First-principles data

[r²SCAN+D3] Bi₃SbTe₃ (R3m, No. 160): cell volume per atom = 34 A^3/atom
[r²SCAN] beta-silver bismuth diselenide: cell volume per atom = 25 A^3/atom; vs experimental value: volume 24.77 Å³/atom (diffraction)